DFT results

1. double perovskite WMnBa₂O₆: GGA-PBEsol cell volume per atom 13.6 Å^3/atom
2. HfZrTi2S8 (P3m1), +1.5% biaxial strain in the (0001) plane: PET-MAD-S 1.6+D3(BJ) (machine-learned potential) cell volume per atom 21.3 Å^3/atom
3. Al₃GaZn₂O₈ (#8), uniaxial strain ∥ [010]: +2%: MACE-MPA-0 (machine-learned potential) cell volume per atom 10.4 Å^3/atom
4. Al₂NiRu (#123), (001) plane strained biaxially by -1.5%: PET-OMat-S (machine-learned potential) cell volume per atom 12.6 Å^3/atom
5. wurtzite InSb (P63mc): GGA-PBE cell volume per atom 36.5 Å^3/atom; vs observed: InSb (F-43m): volume = 33.98 Å³/atom (diffraction)
6. bcc Nb: WC cell volume per atom 17.6 Å^3/atom; vs observed: volume = 18.07 Å³/atom (diffraction)
7. Hg5Se4Te (I-4m2): optB88-vdW cell volume per atom 32.4 Å^3/atom
8. SrP₂ (#139): PET-OMAD-S (machine-learned potential) cell volume per atom 23.9 Å^3/atom
9. InKOSe (#25), uniaxial strain ∥ [100]: +1.2%: LDA cell volume per atom 24.8 Å^3/atom
10. TaNaSe₃ (#161): MACE-MPA-0+D3(BJ) (machine-learned potential) cell volume per atom 23.6 Å^3/atom
11. ordered PtS₀.₆Se₁.₄ (#8): rev-vdW-DF2 cell volume per atom 20.4 Å^3/atom
12. anatase TiO2 (I41/amd), -1% biaxial strain in the (001) plane: PET-MAD-S 1.6+D3(BJ) (machine-learned potential) cell volume per atom 11.2 Å^3/atom; vs observed: unstrained TiO2 (I41/amd): volume = 11.35 Å³/atom (298 K, diffraction)
13. ZrCaSb₂ (#166): TPSS cell volume per atom 28.1 Å^3/atom
14. Ni₂SrAs₂ (#129): GGA-PBEsol cell volume per atom 16.8 Å^3/atom
15. ScYSi₂O₇ (#5): PET-MAD-S 1.6 (machine-learned potential) cell volume per atom 12.2 Å^3/atom
16. GeSi₂N₄ (#6), at p = 10 GPa: SevenNet-0 (machine-learned potential) cell volume per atom 10.8 Å^3/atom
17. MgSO (#160), (0001) plane strained biaxially by -0.8%: CHGNet 0.3.0 (machine-learned potential) cell volume per atom 14.1 Å^3/atom
18. Cd2SnGeAs4 (C2): LDA cell volume per atom 25.7 Å^3/atom
19. ordered Ge₀.₅Si₂.₅N₄ (#6), (001) plane strained biaxially by +2%: MACE-MPA-0+D3(BJ) (machine-learned potential) cell volume per atom 11.0 Å^3/atom
20. anti-NiAs-type NbN: GGA-PBEsol cell volume per atom 10.6 Å^3/atom; vs observed: volume = 10.55 Å³/atom (diffraction)
21. GeBiSbTe4 (I-4m2): AM05 cell volume per atom 31.7 Å^3/atom
22. ZrCo₆SiGe₅ (#183), at p = 2.5 GPa: GGA-PBEsol cell volume per atom 12.5 Å^3/atom
23. rock-salt ZnO (Fm-3m), +0.5% biaxial strain in the (001) plane: PET-MAD-S 1.6+D3(BJ) (machine-learned potential) cell volume per atom 9.6 Å^3/atom; vs observed: unstrained ZnO (P63mc): volume = 11.80 Å³/atom (diffraction)
24. Zn3WN4 (P21): GGA-PBEsol cell volume per atom 12.4 Å^3/atom